Simulation summary

At the BLYP level, Sn2SSe (space group Cm) (remark: doubtful: it relaxed to a cell whose proportions differ from the given one's by over 8%) shows a volume of 30.6 Å³/atom.
At the DFT (LDA) level, Sr9P5N (space group Cm, no. 8) (remark: doubtful: it includes the strain energy of another functional's geometry) shows a formation energy of -1.00 eV/atom.
According to PBEsol+D3(BJ), NaGaH4 (space group F-43m) has a static dielectric constant of 11.5.
According to PET-MAD-S 1.6+D3(BJ) (machine-learned potential), Sr2PbO4-type Cd2SnO4 (uniaxial strain ∥ [001]: +2.25%) has a volume of 12.7 Å³/atom. Measurements on unstrained Cd2SnO4 (Pbam) find a volume of 12.51 Å³/atom (diffraction).
According to DFT-HSE06, intermetallic Mo3Ni2 (space group C2/m, no. 12) (remark: without LO-TO splitting) has a highest zone-center phonon of 275 cm-1.
According to BEEF-vdW, CoNiB2 (space group Amm2) has a formation energy of -0.28 eV/atom.
According to HSE12, intermetallic MgZrTa (space group Cmme, no. 67) has a density of states within about 0.2 eV of the Fermi level of 0.723 states/eV per atom.
At the PET-MAD-S 1.6 (machine-learned potential) level, AlN (space group F-43m) (+1.5% uniaxial strain along [001]) shows an energy relative to the unstrained cell of 1.595 meV/atom and a uniaxial stress, positive in tension of 3.229 GPa.
According to DD-PBE0, ScBiSbInO6 (space group R3, no. 146) (under 6 GPa pressure) has a computed band gap of 4.02 eV.
According to DFT (LDA), Sb2Se2Te (space group R3m, no. 160) (uniaxial [0001] strain of -3%, laterally clamped) has a lowest optical phonon at the zone centre (negative if imaginary) of 58.26 cm⁻¹.
At the DFT-HSE06 level, CaScLi2Ga2 (space group P-3m1) (+3% biaxial strain in the (0001) plane) shows a density of states within about 0.2 eV of the Fermi level of 0.476 states/eV per atom, an energy relative to the unstrained cell of 13.87 meV/atom and a mean in-plane stress, positive in tension of 3.302 GPa.
According to evGW@r2SCAN, ordered Ba0.5Sr2.5SiO5 (space group Fmm2, no. 42) (biaxially strained by -3.6% in the (001) plane) has a computed smallest direct gap of 6.179 eV.
At the DFT-r2SCAN level, MgGeAsP (space group I212121, no. 24) shows a volume of 23.3 Å³/atom.
According to DFT-PBEsol, CsIrSe2 (space group R3m) has an elastic constant C13 of 35.85 GPa, an elastic constant C33 of 85.84 GPa, an elastic constant C44 of 28.53 GPa, a Poisson's ratio (Hill average) of 0.273, a longitudinal speed of sound in a polycrystal of 3.674 km/s and a transverse speed of sound in a polycrystal of 2.054 km/s.
According to DFT-PBEsol, W3MoSi2C6 (space group P3m1) has a volume of 11.8 Å³/atom.
According to DFT-HSE06, InBSb2 (space group P-4m2, no. 115) (uniaxial strain ∥ [100]: +1%) has an energy relative to the unstrained cell of 0.755 meV/atom and a uniaxial stress, positive in tension of 0.941 GPa.